Calculated properties

1. BaYCu2Ga2 (space group P-3m1, No. 164): PET-MAD-S 1.6 (machine-learned potential) G_Hill 26.51 GPa, polycrystalline Young's modulus (Hill) 69.25 GPa, c11 116.5 GPa, c12 36.69 GPa, c13 41.11 GPa, c33 75.15 GPa
2. Mn2CuF6 (space group P4_2/mnm, No. 136): PBE+U largest single-site spin moment (m_max) 4.630 μB
3. ordered AgBS1.5Se0.5 (space group C2, No. 5), C2 ordering, 54% unlike pairs: DFT-HSE06 lattice constant a 10.57 angstrom, cell length b 5.470 angstrom, unit-cell parameter c 5.676 angstrom, calculated density 5.118 g/cc, mean NN distance 2.105 angstrom
4. Hg3ZnSTe3 (space group R3m), +3.6% shear strain between [11-20] and [0001]: GW (G0W0 from r²SCAN) computed smallest valence-to-conduction band gap at the same k-point 0.349 eV
5. C16H6Cl2N4 (space group P2_1/c, No. 14): PET-MAD-S 1.6+D3(BJ) (machine-learned potential) mean atomic volume 11.3 Å³ per atom; vs experiment: volume 11.69 Å³/atom (296 K, diffraction)
6. Ag2UF6 (space group P-62m, No. 189): SevenNet-0 (machine-learned potential) G_Hill 9.60 GPa, polycrystalline Young's modulus (Hill) 27.37 GPa, νH 0.425, isotropic aggregate VP 3.212 km s⁻¹, transverse acoustic velocity vT in polycrystalline form 1.159 km s⁻¹, elastic Debye temperature θD 160.2 K
7. nickeline (NiAs), +3% biaxial strain parallel to (10-10): DFT-PBEsol (remark: without LO-TO splitting) highest phonon wavenumber at q = 0 (without LO–TO splitting) 257 1/cm
8. Zr3GeP (space group P-1, No. 2): r²SCAN+rVV10 density of states within about 0.4 eV of the Fermi energy 0.521 states/eV per atom, relative energy E_rel (reference: Cmcm ordering) 107.1 meV per atom
9. ordered Hg0.125Cd0.875S0.75Se0.25 (space group P3m1, No. 156): PBEsol+D3(BJ) enthalpy of formation -0.62 eV per atom
10. ordered Be2MgSe0.5Te2.5 (space group Cm, No. 8), under 1 GPa: BEEF-vdW computed smallest valence-to-conduction band gap at the same k-point 2.345 eV
11. SbNO (space group I2_12_12_1, No. 24), under uniaxial strain of -1.5% in the [001] direction: DFT-r2SCAN computed smallest valence-to-conduction band gap at the same k-point 1.900 eV
12. anti-rutile Ti2N: DFT-r2SCAN density of states within about 0.2 eV of the Fermi energy 0.453 states/eV per atom